Calculated properties

rigid-ion Morse (force field) run on LiNbO3-type manganese titanate, at 2.5 GPa finished: volume = 10.6 Å³/atom; vs experiment: MnTiO3 (R-3) at ambient pressure: volume 10.89 Å³/atom (diffraction)
SevenNet-0 (machine-learned potential) run on Al2 B1 Ga3 N6 [Cm], at 2 GPa finished: volume = 10.2 Å³/atom